First-principles data

We ran mBEEF on MgZrCuAg [F-43m] (on the lattice of MgZrAuAg) and found that its density of electronic states g(E) within roughly 0.2 eV on either side of the Fermi level is 0.506 states/eV per atom and its average Fermi velocity is 4.832 10⁵ m/s.

We ran HSE on YTiPt [P4/nmm] and found that its calculated band gap Eg is 0.00 eV.

When CdHfO3 [R-3] (on the lattice of CaHfO3) is calculated with HSE, the calculated band gap Eg is 4.43 eV.

When K2MgCdBi2 [P-4m2] is calculated with r²SCAN (remark: doubtful), the harmonic average of the effective mass of holes over crystal directions is 0.124 m₀.

When Zr3Nb3SiAs2 [P-62m] is calculated with HSE, the density of electronic states g(E) within roughly 0.2 eV on either side of the Fermi level is 1.014 states/eV per atom.

When TiPd7 [Fm-3m] (+3% biaxial strain in the (001) plane, other dimensions held) is calculated with GFN1-xTB (tight binding), the softest optical mode frequency at q = 0 (negative if unstable) is 23.86 1/cm.

We ran PET-OMat-S+D3(BJ) (machine-learned potential) on KCs2P [Fm-3m] (remark: without LO-TO splitting) and found that its maximum zone-center phonon frequency (no LO-TO splitting) is 122 1/cm.

We ran LDA on Rb3TeF [Pm-3m] (+3% biaxial strain in the (001) plane) and found that its calculated band gap Eg is 1.93 eV.

We ran PET-MAD-S 1.6 (machine-learned potential) on chalcopyrite-ordered InGaAs2 and found that its E_form is -0.40 eV/atom.

When Ba3TaNbO8 [R3m] is calculated with GGA-PBEsol, the maximum zone-centre phonon frequency ω_max of the modelled cell is 867.0 1/cm.

We ran PET-MAD-S 1.6 (machine-learned potential) on spinel Hf3N4 and found that its mean phonon thermal conductivity κph at a temperature of 300 K is 20.63 W/(m K) and its Tr(κL)/3 at 300 K with zero isotopic mass variance is 20.78 W/(m K).

We ran MACE-MPA-0 (machine-learned potential) on HfRhCo4 [F-43m] (on the lattice of NbRhCo4) and found that its softest optical mode frequency at q = 0 (negative if unstable) is 108.2 1/cm.

We ran HSE06+D3(BJ) on 1T-TiSe2 (+1.2% uniaxial strain along [11-20]) and found that its calculated band gap Eg is 0.00 eV. In the lab, unstrained TiSe2 (1T, normal state (1x1x1), P-3m1) shows a band gap of 0.08 eV (300 K, ARPES).

We ran MS-PBEl on Ga2AlB2N5 [Imm2] (remark: doubtful: it includes the strain energy of another functional's geometry) and found that its E_form is -0.64 eV/atom.

We ran GGA-PBEsol on MoIr [P4/mmm] and found that its volume per atom is 14.6 Å³/atom. When MoIr (Pmma) is measured, the volume is 14.64 Å³/atom (diffraction).

We ran vdW-DF-cx on TaSb2 [P4/nmm] and found that its density of electronic states g(E) within roughly 0.2 eV on either side of the Fermi level is 0.576 states/eV per atom.